| crystal | symmetry | functional | m$_{h}$* (harmonic average over directions) [m_0] | modulus of rigidity (Hill average) [GPa] | isotropic Young's modulus in the Voigt–Reuss–Hill (VRH) scheme [GPa] | polycrystalline Poisson's ratio ν (Hill average) | longitudinal acoustic velocity (polycrystalline average) [km s⁻¹] | measured |
|---|---|---|---|---|---|---|---|---|
| YTaO$_{4}$ | Cmc2$_{1}$, #36 | r2SCAN | 2.110 | 74.99 | 186.2 | 0.241 | 5.596 | YTaO4 (P2/c): Young's modulus 182 GPa (film, nanoindentation) |